1. InGaP2 (P-4m2), on the lattice of InGaAs2: DFT-PBE B_0 31 GPa
2. Pd3Fe (Pm-3m), on the lattice of Co3Fe: SevenNet-0 (machine-learned potential) B_0 325 GPa [experimental value: Pd3Fe (atomically ordered cubic (Cu3Au type), Pm-3m): bulk modulus = 188 GPa (single crystal, high-pressure single-crystal neutron diffraction)]
3. Ga2PSb (P-4m2): SevenNet-0 (machine-learned potential) B_0 54 GPa
4. Mg2CdZnS4 (Pm): DFT-PBE B_0 57 GPa